Computed values

| formula | symmetry | functional | compression modulus [GPa] | expt. |
|---|---|---|---|---|
| 2H-molybdenum(IV) selenide | - | PBE | 21 | bulk modulus 45.7 GPa (2H, high-pressure X-ray diffraction) |
| antifluorite diberyllium carbide | - | r2SCAN | 207 | - |
| rock-salt YbS | Fm-3m | revPBE | 55 | bulk modulus 72 GPa |
| half-Heusler titanium nickel stannide | F-43m | revPBE | 118 | bulk modulus 124.9 GPa |